Calculated properties

GGA-PBE gives WMoO6 (P4/mmm) (remark: doubtful) a density of states within about 0.2 eV of the Fermi level of 0.084 states/eV per atom.
PBE0@PBE predicts that Mo4SSe5Te2 (P3m1) (+1.6% biaxial strain in the (0001) plane, other dimensions held) has a computed band gap of 1.38 eV.
SevenNet-l3i5 (machine-learned potential) predicts that LaLuO3 (P3m1) has a volume of 14.7 Å³ per atom.
GGA-PBE predicts that a two-dimensional (2D) nanosheet of TiSSe has a mean distance to the nearest neighbour of 2.461 Å, a height between the outermost atoms of 3.208 Å, a lattice constant a of 3.464 Å, a lattice constant b of 18.06 Å and a mean distance from the Ti site to its 6 nearest neighbours of 2.498 Å.
MACE-MPA-0 (machine-learned potential) predicts that ZnTe (F-43m) (+1.5% biaxial strain in the (001) plane, other dimensions held) has an energy relative to the unstrained cell of 4.048 meV/atom and a mean in-plane stress, positive in tension of 1.396 GPa.
GGA-PBEsol predicts that In3AlP3As (P3m1) (+1.5% uniaxial strain along [0001]) has a volume of 24.9 Å³ per atom.
MACE-MPA-0 (machine-learned potential) gives AgTaO3 (R-3c) a volume of 12.5 Å³ per atom. As measured, AgTaO3 (R3c) has a volume of 12.10 Å³/atom (diffraction).
PW91 predicts that Zr2Ta3 (R-3m) has a computed band gap of 0.00 eV.
PET-OMat-S (machine-learned potential) predicts that LuGaPAs (Pmm2) (+1.6% biaxial strain in the (010) plane) has a volume of 27.1 Å³ per atom.
GGA-PBE predicts that BaZrGa2Pb2 (Amm2) has a volume of 29.1 Å³ per atom.
r2SCAN+rVV10 gives Ge4STe3 (Pm) a shortest distance from S to its first shell of neighbours of 2.440 Å and a longest distance from S to its first shell of neighbours of 2.547 Å.
revPBE+D3(BJ) gives Ca4NSbBr2 (I-4m2) (at 2 GPa) (remark: doubtful) a hole mass (harmonic mean over directions) of 0.869 m_e.
TPSS gives NbVO4 (P-6m2) a net moment of 0.03 μB per atom.
PET-OMAD-S (machine-learned potential) gives MgSiP2 (Pna21) an energy of formation of -0.41 eV per atom.
SCAN gives NiCu4 (R-3m) a density of states within about 0.2 eV of the Fermi level of 0.452 states/eV per atom.
MACE-MPA-0 (machine-learned potential) gives Mn5S4Se (R3m) a bulk modulus of 31 GPa.
PET-MAD-S 1.6 (machine-learned potential) predicts that HfW4NbC6 (P3m1) has a bulk modulus of 289 GPa.
GGA-PBEsol predicts that ZnSiO3 (Ibam) (-0.75% uniaxial strain along [100]) has a hole mass (harmonic mean over directions) of 1.717 m_e, an energy relative to the unstrained cell of 0.122 meV/atom and a uniaxial stress, positive in tension of -0.314 GPa.
revPBE+SOC predicts that NiAs-type PtPb has a density of states within about 0.2 eV of the Fermi level of 0.493 states/eV per atom and a mean Fermi velocity of 7.747 10⁵ m/s.
PET-OMAD-S (machine-learned potential) gives PdPtGe (Pm) (+1.6% biaxial strain in the (010) plane) a volume of 15.0 Å³ per atom.
SCAN predicts that ZrCo6Ge6 (P6/mmm) has a density of states within about 0.4 eV of the Fermi level of 0.543 states/eV per atom.
GGA-PBEsol predicts that RbHS (P21/m) has a density of 2.584 g/cm³, a mean distance to the nearest neighbour of 1.910 Å, a lattice constant a of 4.546 Å, a lattice constant b of 5.039 Å, a lattice constant c of 6.805 Å and a β of the conventional cell of 102.2 °.
GGA-PBEsol gives NbCoAl2 (I-4m2) an energy of formation of -0.23 eV per atom.
HSE06@PBE gives Ga2AlN3 (Cm) a computed band gap of 3.51 eV. Experimentally, Ga2AlN3 (alloy, P63mc) has a band gap of 4.09 eV (film, photoluminescence peak).